Computed values

[HSE06] zinc-blende GaSb [F-43m]: calculated band gap Eg = 0.8 eV; vs lab value: band gap 0.73 eV (zinc blende, 300 K, direct)
[PBEsol] InGaAl2N4 [R-3m], pressure: 10 GPa: average volume per atom = 9 Å^3/atom
[r2SCAN] K2SnH6 [P-3m1]: formation energy = -0.1 eV/atom
[r2SCAN] InGaAl2Sb4 [I-4]: density ρ = 4.917 g/cm³, mean nearest-neighbour distance = 2.690 Å, a = 6.257 Å, cell length c = 12.52 Å, average Sb-site bond length (4 nearest neighbors) = 2.711 Å
[r2SCAN+D3(BJ)] YLuPAsO8 [I-4m2]: formation energy = -3.0 eV/atom
[PET-OMAD-S+D3(BJ) (machine-learned potential)] InGa2AlAsSb3 [Cm]: shear modulus (VRH average) = 26.03 GPa, VRH-averaged elastic modulus E = 67.52 GPa, frequency of the highest optical mode at Γ in the computed cell = 342.6 cm-1, mixing energy relative to Ga3AlAsSb3 and In3AlAsSb3 in the Cm structure = -8.856 meV per atom, Poisson's ratio (Voigt–Reuss–Hill average) = 0.297, Vickers hardness predicted by an empirical model = 3.931 GPa
[LDA+U] Rb3CuI2 [Immm], +1.5% (001) biaxial strain, out-of-plane dimension fixed: softest optical mode frequency at q = 0 (negative if unstable) = 33.92 cm-1
[HSE06] W2Ti2Si3Ge [Pm] (remark: doubtful: it includes the strain energy of another functional's geometry): formation energy = -0.2 eV/atom
[WC] Zr2Ti2BiSb [I4mm]: density of states N(E) averaged over approximately EF ± 0.2 eV = 0.686 states/eV per atom
[HSE06] Mo2Si3C5 [R3m]: density of states N(E) averaged over approximately EF ± 0.2 eV = 0.219 states/eV per atom
[r2SCAN] theta-Al2O3 [C2/m], (001) plane strained biaxially by +2% (remark: without LO-TO splitting): highest Γ-point phonon frequency = 833 cm-1; vs lab value: unstrained Al2O3 (corundum, R-3c): highest zone-centre phonon 751 cm⁻¹ (ceramic, Raman backscattering)
[LDA] PbBi2S4 [R-3m]: single-crystal elastic constant C13 = 32.18 GPa, single-crystal elastic constant C33 = 59.90 GPa, single-crystal elastic constant C44 = 37.67 GPa, Poisson's ratio (Voigt–Reuss–Hill average) = 0.243
[EAM (force field)] MgZrTa [Cmme] (remark: without LO-TO splitting): highest Γ-point phonon frequency = 290 cm-1
[r2SCAN+rVV10] Na2Ni3Se4 [Fmmm]: formation energy = -0.6 eV/atom
[PET-OMat-S (machine-learned potential)] TiPdGe [P-62m], uniaxial [11-20] strain of +1%, laterally clamped (remark: without LO-TO splitting): highest Γ-point phonon frequency = 240 cm-1
[HSE06] CdHgZn2Se4 [Cm], +2% uniaxial strain along [100]: average volume per atom = 26 Å^3/atom
[BLYP] YNi3ZnAl [P2/m]: calculated band gap Eg = 0.0 eV
[OFR2] Ti3VC3N [Amm2]: calculated band gap Eg = 0.0 eV
[optB88-vdW] BaCd2 [P6/mmm] (remark: doubtful): mean Fermi velocity ⟨vF⟩ = 4.391 10⁵ m/s
[r2SCAN] Sc2InAlN4 [R-3m], uniaxial [0001] strain of +2%, laterally clamped: energy difference ΔE with respect to the unstrained lattice = 5.697 meV per atom, uniaxial stress σ (positive in tension) = 8.705 GPa
[r2SCAN] NiIn2 [Fm-3m] (remark: without LO-TO splitting): highest Γ-point phonon frequency = 178 cm-1
[SevenNet-0 (machine-learned potential)] VNi6Bi [P4/mmm] (remark: without LO-TO splitting): highest Γ-point phonon frequency = 259 cm-1
[PBEsol] Ti2WCu [P4/mmm]: (ρλ)_avg over directions = 8.307 10⁻¹⁶ Ω m², in-plane ρ0 × λ (⊥ c) = 7.819 10⁻¹⁶ Ω m², (ρλ)_c = 9.490 10⁻¹⁶ Ω m², Poisson's ratio (Voigt–Reuss–Hill average) = 0.339, aggregate compressional wave velocity VP = 5.039 km/s, polycrystalline transverse sound velocity = 2.490 km/s
[HSE06+D3(BJ)] ZrSn2Se6 [P-3m1]: formation energy = -0.8 eV/atom